DFT results

According to HSE06@PBE, W3MoO12 (Pmm2) (at 8 GPa) has a calculated energy band gap of 2.02 eV.

According to SevenNet-0 (machine-learned potential), trigonal BaYO₆I (P312) has a volume per atom of 17.4 Å³ per atom.

According to DFT (PBEsol), tetragonal Tl₂NbO₃F (I4mm) (-1% uniaxial strain along [100]) (remark: doubtful) has an electron effective mass of 0.44 mₑ.

According to DFT (PBEsol), orthorhombic Mn₃Fe₃Ga₂ (Pmmm) (remark: doubtful) has an absorption index k at 589 nm of 3.883 and an absorption index k at 193 nm of 1.946.

According to rVV10, InGaCuO4 (R3m) has a density of states N(E) averaged over approximately EF ± 0.2 eV of 0.334 states/eV per atom, a spin polarisation in the vicinity of the Fermi level of -94.73 % and a largest on-site spin moment of 0.626 Bohr magnetons.

According to SevenNet-0 (machine-learned potential), hexagonal FeB₂ (P6/mmm) has a volume per atom of 7.2 Å³ per atom. Experiment gives it a volume of 8.12 Å³/atom (diffraction).

According to HSE06 hybrid DFT, rhombohedral Mg₂InSbO₆ (R3) (+2% uniaxial strain along [0001], other dimensions held) has an absorption edge at α = 10 μm⁻¹ of 5.036 eV, a reflectivity R(λ = 589 nm) of 8.566 %, a n(589 nm) of 1.828, an absorption index k at 589 nm of 0.000, a n(193 nm) of 2.063 and an absorption index k at 193 nm of 0.357.

According to HSE06+D3, C12H14N4O2 (P21/c) (at 4.5 GPa) (remark: doubtful) has a harmonic mean of the directional hole effective masses of 5.315 mₑ.